[GGA-PBEsol] Na₂Pd₃O₄ (space group Immm), uniaxial strain ε = -1% along [001]: average volume per atom = 12.0 Å^3/atom
[PET-MAD-S 1.6 (machine-learned potential)] Mg₄SSe₃ (space group R3m): average volume per atom = 25.4 Å^3/atom
[r²SCAN] Mg₄ZnSe₅ (space group R3m), P = 1.5 GPa: average volume per atom = 24.9 Å^3/atom
[GGA-PBEsol] V₂Sn (space group I4/mmm), under biaxial strain of +1% in the (100) plane: average volume per atom = 15.5 Å^3/atom
[r²SCAN] V₃Fe (space group Pm-3n): average volume per atom = 12.3 Å^3/atom
[r²SCANh] LaBi2O4I (space group P4/mmm): average volume per atom = 19.5 Å^3/atom [measured: volume = 19.32 Å³/atom (diffraction)]
[rVV10] WMo₂O₈ (space group P-3m1), under biaxial strain of -3% in the (0001) plane: average volume per atom = 15.5 Å^3/atom
[GGA-PBEsol] fluorite-type strontium difluoride: average volume per atom = 16.0 Å^3/atom [measured: volume = 15.54 Å³/atom (diffraction)]